{"formula": "AlBN2", "sg": "P-4m2", "case": "under 7.5 GPa", "xc": "DFT (LDA)", "calculated direct gap E_g,dir [eV]": 3.025}
{"formula": "AlAsSiS", "sg": "P3m1", "xc": "rev-vdW-DF2", "calculated direct gap E_g,dir [eV]": 1.684}
{"formula": "potassium calcium hafnium sulfide (K2CaHfS4)", "sg": "P2/m", "xc": "DFT (r2SCAN)", "calculated direct gap E_g,dir [eV]": 1.664}
{"formula": "α-NaFeO2-type SrHfN2", "sg": "R-3m", "case": "+2% biaxial (0001) strain at constant perpendicular cell length", "xc": "HSEsol", "calculated direct gap E_g,dir [eV]": 1.790}
{"formula": "RbNaTeCl6", "sg": "P312", "case": "ε_[1-100] = -3.6%, uniaxial", "xc": "TASK", "calculated direct gap E_g,dir [eV]": 3.967}
{"formula": "Fr5CuO2Te", "sg": "P4/mmm", "xc": "hybrid DFT (HSE06)", "calculated direct gap E_g,dir [eV]": 1.480}
{"formula": "ScTlGeCl6", "sg": "P312", "xc": "hybrid DFT (HSE06)", "calculated direct gap E_g,dir [eV]": 4.334}
{"formula": "Al2AsSb", "sg": "P-4m2", "case": "-2.4% biaxial strain in the (001) plane", "xc": "WC", "calculated direct gap E_g,dir [eV]": 0.689}
{"formula": "Cs2Y2S3Te", "sg": "P3m1", "xc": "DD-RSH-CAM", "calculated direct gap E_g,dir [eV]": 2.967}
{"formula": "SOI2", "sg": "P21/m", "xc": "rVV10", "calculated direct gap E_g,dir [eV]": 0.928}
{"formula": "Cu2SnBr6", "sg": "R-3", "case": "at 2 GPa", "xc": "HSE06+D3", "calculated direct gap E_g,dir [eV]": 1.711}
{"formula": "ordered GaTe0.5Se0.5", "sg": "R3m", "expt.": "GaTe0.5Se0.5 (alloy, monoclinic, C2/m): band gap = 1.8 eV (nanostructure, photoluminescence)", "xc": "HSE03", "calculated direct gap E_g,dir [eV]": 1.195}